Simulation summary

HSE06 run on Sr3Ga3Ge2NbO14 [P321, no. 150] finished: theoretical energy band gap = 5.2 eV
DD-RSH-CAM with spin-orbit coupling run on CuLaSrS3 [Pnma, no. 62] finished: theoretical energy band gap = 2.4 eV; vs measured: CuLaSrS3 (alloy, Pnma): band gap = 1.86 eV (diffuse reflectance)